- In7AlN8 [Cm], neutral In interstitial, 32-atom cell, from the pure elements: PBEsol E_form 6.13 eV
- rhombohedral Y4AgHg2In [R-3m], (11-20) surface, slab thickness = 12.9 Å: r2SCAN surface energy 1.00 J m⁻²
- Ga2PSb [P3m1], (11-20) surface, 4.1 Å film: r2SCAN computed smallest direct gap 1.826 eV
- monoclinic ordered AsSbS1.5Te1.5 [C2/m], (010) surface, slab thickness = 6.0 Å: PBE ionization energy 4.73 eV
- orthorhombic SrPbHfTiO6 [Pmmm]: PBEsol computed electronic band gap 2.24 eV
- AuAg3 [Pmmn]: PBEsol formation energy per atom -0.04 eV per atom
- PdNiGeSi [P21/m], (001) surface, 18.0 Å film: LDA average DOS within approximately ±0.2 eV of the Fermi level 0.363 states/eV per atom
- ZnO (zinc oxide), neutral interstitial H (H_i), cell size N_atoms = 36: LDA computed width of the largest electronic gap close to EF 0.678 eV, computed E_gap (HOMO-LUMO) 0.000 eV [observed: undoped ZnO (P63mc): band gap = 3.37 eV (powder, 10 K, photoluminescence)]
- α-germanium telluride [R3m], (11-20) surface, slab thickness = 8.3 Å: optB88-vdW (remark: doubtful: it includes the strain energy of another functional's geometry) surface energy 0.33 J m⁻²
- trigonal ordered Mg0.5Zn0.5Te [P3m1], (11-20) surface, slab thickness = 6.6 Å: PBEsol electron affinity (EA) 3.41 eV
- trigonal Ru2Ir [P-3m1], (0001) surface, slab thickness = 6.6 Å: WC computed electronic band gap 0.00 eV
- monoclinic TaMoO4 [P2_1/c]: r2SCAN average DOS within approximately ±0.4 eV of the Fermi level 0.450 states/eV per atom
- monoclinic ordered SnSe0.75S1.25 [Cm], two-dimensional crystal, 2 layers thick: r2SCAN (remark: doubtful) electron affinity (EA) 5.36 eV
- monoclinic Ca2WN2 [C2/m], (010) surface, slab thickness = 5.2 Å: PBE surface energy 0.74 J m⁻²
- trigonal Al2BAs3 [P3m1], Ge substitutional on B (GeB) (site 2 of 2), 1 in every 6 substituted: PBE+D3 (remark: doubtful: it includes the strain energy of another functional's geometry) substitution energy E_sub -1.28 eV
- PbSnBr4 [C2/m], sheet, 2 layers: WC ionization energy 6.54 eV